AgCs3Ge4 in Pmmn
functional: r2SCAN+rVV10
bulk modulus: 20 GPa

CuBaB2O5 in C2
functional: DFT (PBE)
formation energy: -2.20 eV per atom

TiTcI2Cl6 in Cmmm
functional: r2SCAN+rVV10
density: 3.60 g/cm³
energy above competing phases: 101 meV/atom
cohesive energy: 3.40 eV/atom

Ca2BN5 in Pmmm
functional: DFT (r2SCAN)
density: 2.31 g/cm³
energy above competing phases: 58 meV/atom
cohesive energy: 5.12 eV/atom

Ba2AsO in I4/m
functional: AFQMC on cohesion (with the RPA's size correction)
cohesive energy by AFQMC: 4.37 eV per atom
share of the cohesive energy that comes from correlation: 43 %

ThHgTe in P4/nmm
functional: r2SCAN+rVV10
shear modulus: 20 GPa
Young's modulus: 56 GPa

Bi7Sb in R3m
functional: r2SCAN+D4
calculated excess of a free layer's least direct gap over its band gap: 0.00 eV
depth of a free layer's highest filled level below the vacuum's: 4.36 eV
step in the vacuum level across a free layer: 0.15 eV
calculated excess of a free layer's band gap over the crystal's: 1.01 eV
net moment of a free layer: 0 μB per nm²

Pd5Ga3 in Pbam
functional: DFT (PBE)
bulk modulus: 146 GPa

Li5NS in I41md
functional: r2SCAN+rVV10
magnetic moment: 0.00 μB per atom

HfMoC2 in Pnma
functional: DFT (r2SCAN)
formation energy: -0.48 eV per atom

SnGaInCl6 in Pna21
functional: HSEsol
calculated least direct gap: 4.20 eV
calculated band gap with spin-orbit coupling: 4.15 eV
density: 2.78 g/cm³
energy above competing phases: 30 meV/atom

CaNbO2N in I212121
functional: r2SCAN+rVV10
formation energy: -2.58 eV per atom

AlBeBO4 in R3
functional: PBE0
volume: 8.5 Å³ per atom

lithium metaborate (LiBO2) in P21/c, spin-unpolarized
functional: r2SCAN+rVV10
volume: 9.1 Å³ per atom
experiment: LiBO2 (P21/c): volume 9.26 Å³/atom (diffraction)

NbAlMg2O6 in R32
functional: DFT (r2SCAN)
magnetic moment: 0.00 μB per atom

LaTaO6Te in C2/m, spin-unpolarized
functional: DFT (PBE)
formation energy: -2.45 eV per atom

Co3Ni in Pm-3m
functional: DFT (r2SCAN)
magnetic moment: 1.57 μB per atom

Zr2BS MAX phase, spin-unpolarized
functional: DFT (r2SCAN)
shear modulus: 107 GPa
Young's modulus: 259 GPa

Cu2BaKS4 in Amm2
functional: DFT (r2SCAN)
volume: 24.9 Å³ per atom

BaSi2B2O8 in P-3
functional: hybrid DFT (HSE06)
calculated band gap: 7.13 eV

Ni3Cd2O5 in R-3m
functional: r2SCAN+U
volume: 10.6 Å³ per atom

As2Te3 in C2
functional: rev-vdW-DF2
volume: 29.4 Å³ per atom
experiment: As2Te3 (C2/m): volume 28.25 Å³/atom (diffraction)

Ca4SbPO in I4mm
functional: diffusion Monte Carlo on cohesion (with LDA's fixed nodes)
cohesive energy by diffusion Monte Carlo: 4.11 eV per atom

FeLa3O5 in Pmmm
functional: r2SCAN+U
volume: 17.5 Å³ per atom

Be2MnP2 in P-4m2
functional: r2SCAN+rVV10
largest atomic moment: 3.95 μB
magnetisation: 0.00 T
lead of parallel spins over the best other order: -205 meV per magnetic atom

FeBe3 in P63/mmc
functional: DFT (r2SCAN)
density: 4.02 g/cm³
cohesive energy: 4.11 eV/atom
states at Fermi level: 0.204 per eV per atom

NbCrCa2O6 in P21/c
functional: DFT (PBE)
density: 4.57 g/cm³
energy above competing phases: -21 meV/atom
cohesive energy: 6.11 eV/atom

sodium manganese dioxide (NaMnO2) in P21/c
functional: DFT (PBE)
magnetic moment: 0.00 μB per atom

Ni2La3Si2B12 in I4/mmm
functional: DFT (r2SCAN)
formation energy: -0.65 eV per atom

tripotassium hexahydridoaluminate (K3AlH6) in Fm-3m
functional: hybrid DFT (HSE06)
calculated band gap: 4.00 eV

Cu3LiS2 in C2/m
functional: hybrid DFT (HSE06)
calculated band gap: 1.41 eV

Sn2SrP2 in R-3m
functional: r2SCAN+rVV10
volume: 25.7 Å³ per atom